Calculations on 2H-BaNiO3 (space group P63/mmc) with r²SCAN yield a volume per atom of 13 Å³ per atom. When it is measured, the volume is 13.20 Å³/atom (diffraction).

With r²SCAN, we obtain for the (321) surface of Ba4Be4Si19 (space group I-43m) (remark: may be polar) a surface formation energy of 1.2 J/m2.

Calculations on NiTi$_2$NbN$_5$ (nickel titanium niobium nitride) (space group C2/m) with r²SCAN yield a ΔH$_f$ of -1.1 eV/atom.

Calculations on ZnGe$_2$MoO$_8$ (space group P2) with HSE06 yield a calculated energy band gap of 3.6 eV.

Calculations on intermetallic Y$_4$Co$_{19}$Ir (space group Cmmm) with r²SCAN with spin-orbit coupling in second variation yield an orbital magnetic moment of the most magnetic atom (r2SCAN) of 0.093 Bohr magnetons.

Calculations on RbBa$_5$Fe$_5$WO$_{16}$ (space group P6$_3$mc) with r²SCAN yield a crystal density of 5.94 g/cm^3 and an E$_{coh}$ of 5.51 eV/atom.

Calculations on intermetallic MnCoAl$_2$ (space group Cmcm) with r²SCAN yield a largest atomic magnetic moment of 3.48 Bohr magnetons, a magnetization of 0.00 T, a magnitude of the spin polarization at the Fermi level of 0.00 % and an E(lowest non-FM order) − E(FM) of -50 meV per magnetic atom.

Calculations on ScTi4Co3Pd12 (space group R3m) with PBEsol+DMFT at 600 K with a fixed double counting, paramagnetic yield an energy gap from paramagnetic DMFT of 0.0 eV, a m*/m$_{DFT}$ from DMFT of 1.90, a Sommerfeld coefficient γ per formula unit from DMFT of 102.7 mJ/(mol K²), a largest instantaneous local magnetic moment along one axis from DMFT of 1.63 Bohr magnetons and a largest long-lived local moment along one axis in paramagnetic DMFT of 0.73 Bohr magnetons.

With r²SCAN, we obtain for KBa2RuNb2O9 (space group P63/mmc) a crystal density of 6.17 g/cm^3, an energy above the convex hull of competing phases of 3 meV per atom, an E$_{coh}$ of 6.03 eV/atom and an electronic DOS g(E$_F$) of 0.07 per eV per atom.

Calculations on SbAsSe$_4$ (space group P1) with r²SCAN+rVV10 yield a volume per atom of 27 Å³ per atom.

Calculations on SrTcO3 (space group Cmc21) with r²SCAN yield a largest atomic magnetic moment of 1.50 Bohr magnetons, a magnetization of 0.00 T and an E(lowest non-FM order) − E(FM) of -319 meV per magnetic atom. Experiment gives SrTcO3 (perovskite, Pnma) an ordered moment of 1.9 μB (powder, for Tc, earlier experiment).

Calculations on Ni$_5$N (nickel nitride) (space group I4/m) with r²SCAN yield a volume per atom of 10 Å³ per atom.

With r²SCAN, we obtain for EuNi$_3$N$_3$ (europium nickel nitride) (space group C2/c) a largest atomic magnetic moment of 6.44 Bohr magnetons, a magnetization of 0.00 T, a magnitude of the spin polarization at the Fermi level of 0.00 % and an E(lowest non-FM order) − E(FM) of -4.1 meV per magnetic atom.

Calculations on KNiO$_2$ (potassium nickel oxide) (space group C2/m) with r²SCANh yield a calculated minimum direct band gap of 2.44 eV, a crystal density of 3.16 g/cm^3 and an energy above the convex hull of competing phases of -3 meV per atom.

Calculations on LiCuMg3Ni3O8 (space group R-3m) with r²SCAN+U yield a volume per atom of 9 Å³ per atom.

With r²SCAN, we obtain for intermetallic Th$_4$Pt$_4$CdBi (space group P4/m) a volume per atom of 24 Å³ per atom.

Calculations on Ca$_2$LaYMg$_2$Ta$_2$O$_{12}$ (space group P1) with r²SCAN yield a bulk modulus of 156 GPa.

With r²SCAN+rVV10, we obtain for NaLaAu$_2$As$_2$ (sodium lanthanum gold arsenide) (space group Pnnm) a bulk modulus of 71 GPa.

Calculations on LaYRhAl$_4$Si$_2$ (space group P4/nmm) with r²SCAN yield a volume per atom of 20 Å³ per atom.

Calculations on Y$_3$NiHfN$_5$ (yttrium nickel hafnium nitride) (space group R3m) with r²SCAN yield a crystal density of 6.08 g/cm^3, an energy above the convex hull of competing phases of 266 meV per atom and an E$_{coh}$ of 6.09 eV/atom.

Calculations on Nb$_9$O$_{21}$(AsO$_4$) (space group I$\bar{4}$) with r²SCAN+rVV10 yield a magnetization M of 0.0 μB/atom.

Calculations on BaCuCl$_4$ (barium copper chloride) (space group Cmc2$_1$) with r²SCAN+rVV10 yield a ΔH$_f$ of -1.9 eV/atom.

With r²SCAN, we obtain for CuBe$_4$N$_3$ (copper beryllium nitride) (space group R$\bar{3}$m) a volume per atom of 8 Å³ per atom.

With r²SCAN+U, we obtain for NiHf2O6 (space group P2/c) a crystal density of 9.10 g/cm^3 and an energy above the convex hull of competing phases of 158 meV per atom.

Calculations on ordered Cs$_{0.25}$K$_{0.5}$Li$_{0.25}$Ge (space group Pnma) with r²SCAN yield a magnetization M of 0.0 μB/atom.

Calculations on Y$_4$B (yttrium boride) (space group Cmcm) with r²SCAN (remark: the magnetic order is undecided) yield a magnetization M of 0.5 μB/atom.

Calculations on intermetallic ErMo$_3$ (space group Pmc2$_1$) with r²SCAN (remark: 4f moments left out) yield a largest atomic magnetic moment of 0.18 Bohr magnetons, a magnetization of 0.01 T, a magnitude of the spin polarization at the Fermi level of 1 % and an E(lowest non-FM order) − E(FM) of -12 meV per magnetic atom.

With r²SCAN, we obtain for CaTi2Te5 (space group C2/m) a crystal density of 5.43 g/cm^3, an energy above the convex hull of competing phases of 46 meV per atom, an E$_{coh}$ of 3.91 eV/atom and an electronic DOS g(E$_F$) of 0.23 per eV per atom.

With r²SCAN+rVV10, we obtain for Al$_3$CO$_2$ (space group R$\bar{3}$m) a crystal density of 3.13 g/cm^3, an energy above the convex hull of competing phases of 298 meV per atom and an E$_{coh}$ of 5.77 eV/atom.

Calculations on La$_2$TiO$_5$ (lanthanum titanium oxide) (space group P2$_1$/m) with r²SCAN+U yield a magnetization M of 0.0 μB/atom.

With r²SCAN, we obtain for Mn$_3$FeB$_{16}$ (manganese iron boride) (space group P2/m) a shear modulus of 236 GPa and an E of 553 GPa.

With r²SCAN+rVV10, we obtain for Ge2TeS6 (space group P21/c) a crystal density of 3.36 g/cm^3, an energy above the convex hull of competing phases of 20 meV per atom and an E$_{coh}$ of 3.48 eV/atom.